Benchmark for KVOF4 (P21/c)

### Highest zone-center phonon (calculated without LO-TO splitting)
| source | value | notes |
|---|---|---|
| lab | 1019 cm⁻¹ | Raman |
| r²SCAN | 1074 cm⁻¹ | calculated |

### Volume
| source | value | notes |
|---|---|---|
| lab | 14.67 Å³/atom | diffraction |
| r²SCAN | 14.38 Å³/atom | calculated |
| r²SCAN+rVV10 | 13.77 Å³/atom | calculated |